Q: What does DFT-PBEsol give for 2H-copper indium oxide in P63/mmc (uniaxial strain ε = +3% along [0001]) (remark: without LO-TO splitting)?
A: The maximum zone-center phonon frequency (no LO-TO splitting) is 666 cm^-1.
In experiments on unstrained CuInO2 (3-layer polytype, R-3m), the highest zone-centre phonon is 678 cm⁻¹ (powder, Raman).